Crystal	Symmetry	Case	Functional	Remark	Result	lab value
tetragonal Sr2NiCoN2	P4_2/mnm	-	DFT-r2SCAN	-	cell volume per atom 16.7 A^3/atom	-
cubic MgAu2Al	Fm-3m	-	DFT-PBE	-	modulus of rigidity 24 GPa; modulus of elasticity in tension 68 GPa	-
orthorhombic beryllium diphosphide (BeP2)	Pna2_1	-	HSEsol	-	calculated energy gap 1.93 eV	-
monoclinic AlBr2Cl	P2_1/c	-	r²SCAN+D4	-	cell volume per atom 32.0 A^3/atom	-
trigonal Li2SrMgP2	P3m1	-	DFT-HSE06	-	calculated energy gap 1.97 eV	-
orthorhombic ThGeTe	Pnma	-	DFT-r2SCAN	-	density 8.65 g cm⁻³; ΔE vs. competing phases 41 meV per atom; E_coh 5.12 eV/atom; electronic density of states at the Fermi level N(EF) 0.15 per eV per atom	ThGeTe (tetragonal): density 8.97 g/cm³ (powder, X-ray density)
cubic CsBaLaWO6	F-43m	-	DFT-r2SCAN	-	density 7.00 g cm⁻³; ΔE vs. competing phases 65 meV per atom; E_coh 6.03 eV/atom	-
rhombohedral NpPtB2	R-3m	-	DFT-PBE	-	density 11.71 g cm⁻³; ΔE vs. competing phases 566 meV per atom; E_coh 5.74 eV/atom; electronic density of states at the Fermi level N(EF) 1.21 per eV per atom	-
antifluorite sodium polonide	-	-	PBEsol's harmonic phonons, and in part a learned potential's expansion of a structure that it relaxed and DFT didn't	-	zero-point vibrational correction to Eg -84 meV; total band-gap renormalisation at room temperature including zero-point motion -230 meV; Eg temp. coefficient (near 300 K) -0.624 meV/K	-
triclinic (C2H3N3)2(I2)	P-1	-	r²SCAN+D4	-	cell volume per atom 14.2 A^3/atom	-
hexagonal CrV2Se3	P6_3/mcm	-	DFT-r2SCAN	-	density 5.84 g cm⁻³; E_coh 4.32 eV/atom; electronic density of states at the Fermi level N(EF) 0.20 per eV per atom	-
triclinic PtSnBr6Cl2	P1	-	vdW-DF-cx	-	calculated energy gap 1.23 eV	-
tetragonal Cs2HgO2	I4/mmm	-	DFT-r2SCAN	-	ΔEf -1.16 eV/atom	-
K4Ra2PbAs4	P63cm	-	r²SCAN+rVV10	the crystal is unstable	energy released on O2 uptake 7.75 eV per molecule	-
BaAuRuO5	Cmcm	-	DFT-r2SCAN	-	cell volume per atom 14.2 A^3/atom	-
rhombohedral chromium silicon telluride (CrSiTe3)	R-3	-	r²SCAN+rVV10	-	maximum local moment m_max 3.20 μ_B; magnetic polarization J 0.25 T; lowest energy among non-FM spin configurations, referenced to FM 1 meV per magnetic atom	ordered moment 2.8 μB (rhombohedral van der Waals layered, single crystal, for Cr, 2 K, isothermal magnetization), saturation moment per atom 0.6 μB (layered van der Waals honeycomb, single crystal, 2 K, isothermal magnetization)
cubic Ni8H	Fm-3m	transition: Curie	PBE linear response, Monte Carlo	-	TC (linear response) 384 K	-
trigonal FeRh8	P-3m1	-	DFT-PBE	-	cell volume per atom 13.9 A^3/atom	-
Sn	P2/m	-	DFT-r2SCAN	-	density 5.34 g cm⁻³; ΔE vs. competing phases 72 meV per atom; E_coh 3.19 eV/atom; electronic density of states at the Fermi level N(EF) 0.01 per eV per atom	Sn (I41/amd): cohesive energy 300.7 kJ/mol (enthalpy of formation of monatomic gas); Sn (white tin, I41/amd): density 7.28 g/cm³ (293 K)
orthorhombic manganese metagermanate (MnGeO3)	Fddd	-	r²SCAN+U	-	density 5.33 g cm⁻³	MnGeO3 (orthopyroxene, Pbca): density 4.777 g/cm³ (calculated from lattice constants, X-ray diffraction)
hexagonal LiSnAs	P6_3mc	-	DFT-r2SCAN	-	density 4.69 g cm⁻³; E_coh 2.93 eV/atom; electronic density of states at the Fermi level N(EF) 0.08 per eV per atom	-
monoclinic CsTcH8	P2_1	-	DFT-r2SCAN	-	density 2.83 g cm⁻³; ΔE vs. competing phases 76 meV per atom; E_coh 2.66 eV/atom	-
hexagonal SnSeS	P6_3mc	-	GW (G0W0@r²SCAN)	-	calculated energy gap 1.65 eV	SnSeS (alloy, P-3m1): band gap 1.59 eV (nanostructure, diffuse reflectance)
monoclinic lithium hafnate (Li2HfO3)	C2/c	-	DD-r²SCANH with spin-orbit coupling	-	minimum direct energy gap less the fundamental gap with the dielectric-dependent hybrid DD-r²SCANH 0.12 eV	-